Compound & Symmetry & System & Method & Remark & Result & experimental value \\
\hline
SnGeSi7C3 & Cm & -1.5% biaxial strain in the (001) plane & r2SCAN meta-GGA & - & first-shell C bond distance (max.) 2.106 Å; out-of-plane strain normal to (001) 1.079 % & - \\
Mn3Ir & Pm-3n & - & MACE-MPA-0 (machine-learned potential) & not the ground state & compression modulus 184 GPa & - \\
tetragonal molybdenum monoboride & - & pressure: 2 GPa & DFT-LDA & - & volume 10 Å³/atom & MoB (I41/amd) at ambient pressure: volume = 10.23 Å³/atom (diffraction) \\
Pd3Ni3V2 & Fmmm, #69 & - & MACE-MPA-0 (machine-learned potential) & without LO-TO splitting & highest optical phonon frequency at Γ 265 cm-1 & - \\
carbon oxysulfide (COS) & R3m, #160 & pressure: 1 GPa & PET-OMat-S+D3(BJ) (machine-learned potential) & without LO-TO splitting & highest optical phonon frequency at Γ 2029 cm-1 & COS (R3m): highest zone-centre phonon = 2004 cm⁻¹ (film, 65 K, infrared transmission at normal incidence) \\
BiSnS & C2/m, #12 & - & rev-vdW-DF2 & - & density of states within about 0.2 eV of the Fermi energy 0.242 states/eV per atom & - \\
Sn4VTe10 & P-3m1, #164 & uniaxial strain ε = -3% along [11-20] & rVV10 & - & avg. transverse strain εT 1.861 % & - \\
Co2NbMoSi4 & P-4m2, #115 & - & SCAN+rVV10 & - & calculated bandgap 0.0 eV & - \\
Na3Cs2Br5 & C2/m, #12 & in the unit cell of Rb2Na3Br5 & mTASK & - & calculated lowest direct bandgap 8.207 eV & - \\
Ac2NOCl & P3m1 & - & SG4 & without LO-TO splitting & highest optical phonon frequency at Γ 489 cm-1 & - \\
C10H4Br4N2 & Cc, #9 & pressure: 4 GPa & PET-MAD-S 1.6+D3(BJ) (machine-learned potential) & - & lowest zone-center optical phonon frequency (negative if imaginary) 51.75 cm-1 & - \\
PtPdCo & Imm2, #44 & - & EAM (force field) & - & G_VRH 70.88 GPa; Hill Young's modulus EH 194.5 GPa; Voigt-Reuss-Hill Poisson ratio ν_VRH 0.372; longitudinal acoustic velocity (polycrystalline average) 4.860 km s⁻¹; transverse sound velocity vt of the polycrystalline aggregate 2.193 km s⁻¹; θD from the mean sound velocity 309.0 K & - \\
B8 aluminium arsenide & - & uniaxial strain ε = -1% along [0001] & r2SCAN meta-GGA & - & density of states within about 0.2 eV of the Fermi energy 0.135 states/eV per atom; elastic strain energy 0.767 meV atom⁻¹; σ_uniaxial (tensile > 0) -1.582 GPa & - \\
SRO327 (Sr3Ru2O7) & I4/mmm, #139 & ε_biax = -0.8% in the (001) plane & MACE-MPA-0 (machine-learned potential) & - & volume 13 Å³/atom & unstrained Sr3Ru2O7 (I4/mmm): volume = 12.96 Å³/atom (diffraction) \\
6H-carborundum & P63mc, #186 & shear strain of +2.25% between the [1-100] and [11-20] directions & B3PW91 & - & calculated lowest direct bandgap 4.544 eV; optical transition energy (median) 9.133 eV & unstrained SiC (cubic, F-43m): smallest direct gap = 6.0 eV (300 K) \\
In2F3 & C2/m, #12 & ε_biax = +1.5% in the (001) plane & WC & - & calculated bandgap 1.4 eV & - \\
CoPd & Pnma & - & PET-OMat-S (machine-learned potential) & - & ΔEf 0.1 eV per atom & - \\
Ir6Zn3Al2Ga & Cmmm & - & DFT (PBEsol) & - & volume 13 Å³/atom & - \\
Hg2CuTi-type GaFeTi2 & - & uniaxial strain ε = +2.4% along [111] & r2SCAN meta-GGA & - & calculated bandgap 0.0 eV & - \\
Bi2SbGaSe6 & R3m & - & rVV10 & - & volume 28 Å³/atom & - \\
sodium lanthanum titanate (NaLaTi2O6) & P4/mmm, #123 & pressure: 5 GPa & B3LYP & - & calculated bandgap 3.8 eV & - \\
MnBPb & P21/m, #11 & - & PET-OMat-S (machine-learned potential) & - & lowest zone-center optical phonon frequency (negative if imaginary) 27.23 cm-1 & - \\
thiocarbamide (CH4N2S) & P21/c, #14 & pressure: 8 GPa & r2SCAN+D4 & - & hole effective mass mh* harmonically averaged over directions 1.301 mₑ & - \\
Al2VTi3N2 & P-3m1, #164 & ordered P-3m1 structure with 0% unlike-atom pairs & rSCAN & doubtful: it includes the strain energy of another functional's geometry & ΔEf -1.2 eV per atom & - \\
PtSi & P63/mmc & - & DFT (PBEsol) & - & θD from the mean sound velocity 296.7 K & - \\
Au2Mg2Ba & I4/mmm, #139 & +1.5% axial strain along [001] at fixed cross-section & r2SCAN meta-GGA & - & average nearest-neighbor distance 2.923 Å; shortest Au–neighbor distance in the first coordination shell 2.773 Å; first-shell Au bond distance (max.) 3.127 Å & - \\
CdC2N2S2 & C2/c, #15 & - & PET-OMAD-S (machine-learned potential) & - & lowest zone-center optical phonon frequency (negative if imaginary) 52.54 cm-1 & - \\
In4GaAs3Sb2 & Imm2 & - & HSE06 hybrid DFT & - & calculated bandgap 0.0 eV & - \\
YbTlF3 & Pm-3m, #221 & - & MS1 & - & ΔEf -3.2 eV per atom & - \\
PbZnSSe & P63mc & - & HSE06 hybrid DFT & - & calculated bandgap 1.9 eV & - \\
iron(II) pyrophosphate (Fe2P2O7) & C2/m, #12 & uniaxial strain ε = +1% along [010] & TPSS & - & maximum local spin moment 3.627 Bohr magnetons & - \\
Ni3CoHf2Si4 & Cm, #8 & - & DFT (PBEsol) & - & volume 13 Å³/atom & - \\